Cu2Zn3(PO4)4 (space group P1) by r2SCAN+U → B0 57 GPa
rocksalt KBr (space group Fm-3m) by DD-RSH-CAM with spin-orbit coupling → calculated band gap 7.7 eV [experiment: optical gap 6.7 eV (lowest absorption peak)]